First-principles data

| crystal | space group | system | functional | remark | result | expt. |
|---|---|---|---|---|---|---|
| P2Pb2O7 | Fd-3m, cubic | - | PBE | doubtful | N(E) within ~0.4 eV of EF 0.299 states/eV per atom | - |
| TaLuS2 | P-6m2, hexagonal | - | PBEsol | - | atomic volume 20.2 Å³/atom | - |
| LuAgV4O12 | P-1 | +0.5% biaxial strain in the (001) plane | MACE-MPA-0 (machine-learned potential) | - | atomic volume 15.9 Å³/atom | - |
| FeBiCl | Pmn21, orthorhombic | - | r2SCAN | - | magnetization M 1.04 μB per atom | - |
| Ba2MnFeO6 | P4/mmm, tetragonal | - | r2SCAN+rVV10 | - | magnetization M 0.71 μB per atom | - |
| K2NiF4-type strontium orthotitanate | - | (110) biaxial strain, ε = +1% | PW91 | - | calculated VBM–CBM gap 1.94 eV | unstrained Sr2TiO4 (I4/mmm): band gap 3.5 eV (powder, UV-Vis against BaSO4) |
| Cu6Ti2CrF18 | P-3m1, trigonal | - | PBE+U | - | lattice parameter along the a axis 9.304 Å; unit-cell edge length c 4.756 Å | - |
| InBNSb | P3m1, trigonal | - | LDA | - | ΔEf 0.02 eV per atom | - |
| Ga2Al2NAs3 | Amm2, orthorhombic | - | PET-MAD-S 1.6+D3(BJ) (machine-learned potential) | - | atomic volume 19.1 Å³/atom | - |
| ZnS | P63mc | +2% biaxial strain in the (0001) plane | PBEsol | - | strain perpendicular to the (0001) plane -1.275 % | - |
| NiAs-type PtSn | P63/mmc, hexagonal | - | r2SCAN | - | lattice parameter along the a axis 4.140 Å; unit-cell edge length c 5.480 Å; calculated density 12.81 g/cm^3; average nearest-neighbor distance 2.748 Å | a = 4.11, c = 5.44 Å (NiAs type (B8)), density 13.18 g/cm³ (niggliite, nickeline group) |
| VCoSi | F-43m, cubic | - | PET-OMat-S (machine-learned potential) | - | lowest zone-center optical phonon frequency (negative if imaginary) 295.8 cm-1 | - |
| tetragonal lanthanum oxychloride | - | - | r2SCAN | doubtful | hole conductivity effective mass (directional harmonic mean) 1.676 m_e | - |
| TaMo | Cmmm, orthorhombic | - | PBE | - | largest Mo–ligand distance in the first coordination shell 2.838 Å | - |
| InRuSn4 | I4/mcm, tetragonal | - | SevenNet-l3i5 (machine-learned potential) | - | lowest zone-center optical phonon frequency (negative if imaginary) -30.76 cm-1 | - |
| WMo6 | Fmmm, orthorhombic | (001) biaxial strain, ε = +2.25% | PBEsol | - | largest Mo–ligand distance in the first coordination shell 2.775 Å; strain perpendicular to the (001) plane -1.974 % | - |
| AuCu2Cl3 | Cmc21, orthorhombic | - | PBEsol+U | - | hole conductivity effective mass (directional harmonic mean) 1.058 m_e | - |
| In4NPAs2 | P1, triclinic | P1 configuration, 58% heteroatomic pairs | PBE | doubtful: it relaxed to a cell whose proportions differ from the given one's by over 8% | atomic volume 24.9 Å³/atom | - |
| Hf2Ta2NbC5 | R-3m, rhombohedral | +2% biaxial strain parallel to (0001), zero out-of-plane strain | SevenNet-l3i5 (machine-learned potential) | - | strain energy Es 18.22 meV atom⁻¹; direction-averaged in-plane stress σip (positive for tension) 11.91 GPa | - |
| HfRe2 | P63/mmc, hexagonal | (0001) biaxial strain, ε = +0.75% | PBEsol | - | N(E) within ~0.4 eV of EF 0.864 states/eV per atom; strain energy Es 2.523 meV atom⁻¹; direction-averaged in-plane stress σip (positive for tension) 3.185 GPa | - |
| LiPd2Sb | Fm-3m | - | rev-vdW-DF2 | - | stiffness matrix element C44 47.93 GPa; Poisson's ratio (Hill) 0.394 | - |
| Mn4Ir3RhSi4 | Pm, monoclinic | - | PET-OMat-S (machine-learned potential) | - | lowest zone-center optical phonon frequency (negative if imaginary) 89.31 cm-1 | - |
| Al2W3 | C2/m, monoclinic | same cell size and shape as Ti2W3 | PBEsol | - | calculated VBM–CBM gap 0.00 eV | - |
| ordered In0.4Ga0.2Al0.4Sb | R3m, rhombohedral | +1% axial strain along [1-100] at fixed cross-section | PBE+D3 | - | strain energy Es 0.854 meV atom⁻¹; applied uniaxial stress (σ > 0 for tension) 0.828 GPa | - |